DFT results

At the r2SCAN level, Ta3Cr3N [Fd-3m] shows a magnetic moment of 0.11 μB per atom.
At the r2SCAN level, Nd$_3$Ru$_4$Ge$_{13}$ [Pm-3n, no. 223] shows a density of 7.87 g/cm³, an energy above competing phases of 80 meV/atom and a states at Fermi level of 0.39 per eV per atom.
Experiment gives CuAlSe2 (I-42d) a band gap of 2.72 eV (298 K, direct). According to HSE06, chalcopyrite CuAlSe$_2$ has a computed band gap of 2.33 eV.
At the r2SCAN level, a neutral vacant oxygen site (VO) in Ba$_4$Ru$_3$O$_{10}$ [Cmce, no. 64] shows a change of the net moment by a vacancy of 0.00 μB.
According to r2SCAN, NaGaS$_2$ [P3m1, no. 156] has a magnetic moment of 0.00 μB per atom.
In the lab, Ca2Sn (Pnma) shows a band gap of 0.9 eV (298 K) and a band gap of 0.9 eV (298 K, from conductivity slope or optical absorption edge, not stated which). According to HSE06, orthorhombic Ca$_2$Sn has a computed least direct gap of 0.24 eV and a computed band gap with spin-orbit coupling of 0.22 eV.
At the r2SCAN level, Th$_3$SbN$_3$ [P4$_2$/mnm, no. 136] shows a shear modulus of 44 GPa and a Young's modulus of 116 GPa.
According to r2SCAN, Co$_5$Ga$_4$Sb$_2$ [C2/m, no. 12] has a density of 8.20 g/cm³, an energy above competing phases of 90 meV/atom, a cohesive energy of 3.73 eV/atom and a states at Fermi level of 0.43 per eV per atom.
According to r2SCAN, Th$_2$ZrO$_6$ [P-3m1, no. 164] has a volume of 13.4 Å³ per atom.
At the PBEsol level, CsZr$_4$N$_5$ [R-3m, no. 166] shows a shear modulus of 93 GPa and a Young's modulus of 236 GPa.
At the r2SCAN level, Nb$_3$Hg [P4/nmm, no. 129] shows a density of 10.55 g/cm³, an energy above competing phases of 83 meV/atom, a cohesive energy of 4.86 eV/atom and a states at Fermi level of 0.64 per eV per atom.
According to r2SCAN, CrGe$_2$ [P6$_2$22, no. 180] has a largest atomic moment of 2.98 μB, a magnetisation of 0.00 T, a size of the spin polarisation at Fermi level of 0.00 % and a lead of parallel spins over the best other order of -178 meV per magnetic atom.
According to r2SCAN+rVV10, NiHfF$_7$ [P2/c, no. 13] has a formation energy of -3.10 eV per atom.
At the r2SCAN level, ZrGa$_4$ [P4/mmm, no. 123] shows a formation energy of -0.38 eV per atom.
At the r2SCAN+rVV10 level, Na$_6$Bi$_2$O [R-3, no. 148] shows a volume of 24.2 Å³ per atom.
As measured, Ca3Ti2O7 (Cmc21) has a band gap of 3.94 eV (single crystal, 300 K, optical absorption). At the GW (G₀W₀@r2SCAN) level, Ca3Ti2O7 [Cmc21] (start: r²SCAN) shows a computed band gap of 4.47 eV.
According to HSEsol, Si$_2$(CN$_2$)N$_2$ [Aea2, no. 41] has a magnetic moment of 0.00 μB per atom.
According to r2SCAN+U, the Magnéli phase V$_6$O$_{11}$(1 0 3) surface has an adsorption energy of NH3 on a metal or metalloid ion of -1.33 eV and an adsorption energy of H2O on a metal or metalloid ion less that of NH3 of 0.18 eV.
According to HSE06, CaBe2N2 [I4/mcm] has a computed band gap of 3.68 eV.
According to HSE06, ordered BeSe$_{0.25}$S$_{0.75}$ [P6$_3$mc, no. 186] has a computed least direct gap of 4.60 eV, a density of 2.93 g/cm³ and an energy above competing phases of 16 meV/atom.
According to r2SCAN, Mg2Ti3Pt23 [R-3m] has a density of 18.32 g/cm³, an energy above competing phases of 28 meV/atom, a cohesive energy of 5.90 eV/atom and a states at Fermi level of 0.77 per eV per atom.
According to r2SCAN, PtIn [P213] has a shear modulus of 33 GPa and a Young's modulus of 93 GPa.
At the r2SCAN level, Ga$_2$Ti$_{43}$O$_{22}$ [P3m1, no. 156] shows a mean surface energy of the equilibrium shape of 0.55 J/m², a share of the equilibrium shape on its main form of face of 84 %, a flatness of the equilibrium shape of 9.54, an elongation of the equilibrium shape of 1 and a sphericity of the equilibrium shape of 0.45.
According to r2SCAN+rVV10, ordered AlSb$_{0.25}$As$_{0.75}$ [P-43m, no. 215] has a formation energy of -0.48 eV per atom.
According to PBEsol, In$_7$HfV$_7$O$_{28}$(CO$_4$) [Cm, no. 8] has a density of 4.90 g/cm³ and an energy above competing phases of 46 meV/atom.
At the r2SCAN level, BiInO$_3$ [I4/m, no. 87] shows a formation energy of -1.41 eV per atom.
At the r2SCAN level, Ir$_9$Zn$_5$GaSi$_3$ [P-6m2, no. 187] shows a magnetic moment of 0.00 μB per atom.
At the the study of a defect (r2SCAN, against HSE06's band edges) level, a hydrogen interstitial defect (H$_\text{i}$) in stannite-type Cu$_2$ZnSnSe$_4$ shows a defect's formation energy in mid-gap, under the growth that favours it of 1.49 eV.
At the r2SCAN level, ThMgCu [P-62m, no. 189] shows a mean energy of a set of vacancies of 1.65 eV.
At the r2SCAN+rVV10 level, the (100) surface of SiC2H4F4 [P-1] shows a surface energy of 0.09 J/m².
At the r2SCAN+rVV10 level, InGe6Se8 [R-3] shows a formation energy of -0.22 eV per atom.
At the r2SCAN+rVV10 level, K$_2$CaSnO$_4$ [Pbcm, no. 57] shows a formation energy of -2.24 eV per atom.